Calculated properties

At the r2SCAN level, a sheet of WMoS2Se2 (C2/m) (3 layers) (remark: doubtful) shows a VBM depth below vacuum of 4.88 eV. At the HSEsol level, the (010) surface of Ba2SbSnP (P21/m) (4.6 Å film) shows a VBM depth below vacuum of 3.99 eV. According to HSE06, the (11-20) surface plane of rhombohedral BaLaNO (R3m) (thickness t = 7.5 Å) has a VBM depth below vacuum of 2.60 eV. According to r2SCAN+D3(BJ), a sheet of ZnBi2F12 has a VBM depth below vacuum of 10.90 eV. At the LAK level, the (110) surface plane of B2 KF (thickness t = 6.7 Å) shows a VBM depth below vacuum of 5.84 eV. As measured, KF (Fm-3m) has an ionisation energy of 10.44 eV (photoelectric threshold). According to vdW-DF3-opt2, the (010) surface plane of α-Rb2Te (thickness t = 8.2 Å) has a VBM depth below vacuum of 3.50 eV. As measured, Rb2Te (phase not stated) has an ionisation energy of 3.7 eV (photoemission threshold). According to OFR2, the (110) surface plane of orthorhombic GaAlNP (Pmc21) (thickness t = 15.2 Å) has a VBM depth below vacuum of 5.15 eV. At the SOGGA level, the (10-10) surface of Ga6P5As (P31m) (17.4 Å film) shows a VBM depth below vacuum of 5.10 eV. According to TASK, the (11-20) surface plane of rhombohedral Pb2Cd2SnSe5 (R-3m) (thickness t = 4.2 Å) has a VBM depth below vacuum of 5.07 eV. According to HISS, the (010) surface of HgZnS2 (Pna21) (11.9 Å film) has a VBM depth below vacuum of 6.83 eV. At the HSE06 level, the (11-20) surface of CsRbY2Se4 (P-6m2) (10.4 Å film) shows a VBM depth below vacuum of 4.57 eV. At the r2SCAN level, the (11-20) surface plane of hexagonal LiBaP (P63/mmc) (thickness t = 4.5 Å) shows a VBM depth below vacuum of 1.92 eV. At the TM level, the (001) surface plane of orthorhombic SrCuS2 (Cmcm) (thickness t = 9.0 Å) shows a VBM depth below vacuum of 4.76 eV. According to mBEEF, the (110) surface of In2AlP3 (Cmc21) (11.9 Å film) has a VBM depth below vacuum of 5.86 eV. At the HISS level, a 2D form of Pd2GeO6 shows a VBM depth below vacuum of 10.23 eV. According to HSE06, the (100) surface plane of orthorhombic LuScO3 (Pnma) (thickness t = 8.4 Å) has a VBM depth below vacuum of 6.75 eV. At the r2SCAN level, the (110) surface plane of tetragonal Ti2RuNiSb2 (I-42d) (thickness t = 10.6 Å) shows a VBM depth below vacuum of 4.30 eV. At the PBE0@PBE level, a 2D form of orthorhombic ordered GeS0.5Se0.5 (Pmc21) (thickness of 3 layers) (remark: doubtful) shows a VBM depth below vacuum of 4.95 eV. Experimentally, GeS0.5Se0.5 (alloy, Pnma) has an ionisation energy of 5.6 eV (XPS). According to r2SCAN+rVV10+SOC, the (101) surface of LaNbO4 (I41/a) (4.9 Å film) has a VBM depth below vacuum of 6.99 eV. At the HSE06 level, the (100) surface plane of orthorhombic Cs2PdTe2 (Immm) (thickness t = 8.1 Å) shows a VBM depth below vacuum of 2.79 eV. At the v2-sregTM level, the (010) surface plane of monoclinic YZrSe3 (P21/m) (thickness t = 3.8 Å) shows a VBM depth below vacuum of 4.39 eV. According to r2SCAN, the (11-20) surface plane of rhombohedral Cs5CuSb2 (R-3m) (thickness t = 9.5 Å) has a VBM depth below vacuum of 2.08 eV. At the LDA level, the (11-20) surface plane of rhombohedral Ga3B2P3Sb2 (R3m) (thickness t = 5.6 Å) shows a VBM depth below vacuum of 5.04 eV. At the HSE06 level, the (11-20) surface of InGa3PAs3 (R3m) (4.0 Å film) shows a VBM depth below vacuum of 5.73 eV. According to SCAN+rVV10, the (001) surface of CsNaMgO2 (C2/c) (9.7 Å film) has a VBM depth below vacuum of 3.29 eV. At the HSE12s level, the (11-20) surface plane of hexagonal KCuSe (P63/mmc) (thickness t = 6.2 Å) shows a VBM depth below vacuum of 4.99 eV. At the HSE06 level, the (110) surface plane of orthorhombic CaY2Se4 (Imma) (thickness t = 11.6 Å) shows a VBM depth below vacuum of 5.81 eV. At the PBEsol level, the (010) surface plane of monoclinic ScBi2S4Cl (C2/m) (thickness t = 3.9 Å) shows a VBM depth below vacuum of 6.71 eV. According to HSEsol, the (100) surface of Mg2CdZn2S5 (I-4m2) (5.9 Å film) has a VBM depth below vacuum of 6.62 eV. According to PBEsol, the (110) surface plane of monoclinic Cs2Ga2As2O (C2/m) (thickness t = 3.8 Å) has a VBM depth below vacuum of 3.23 eV. According to LDA, a 2D form of 4H-GaSe (thickness of 3 layers) has a VBM depth below vacuum of 5.31 eV. Experiment gives GaSe (phase not stated) an ionisation energy of 5.4 eV. At the HSE06 level, the (100) surface plane of orthorhombic Mg3SSe2 (Immm) (thickness t = 9.5 Å) shows a VBM depth below vacuum of 5.41 eV.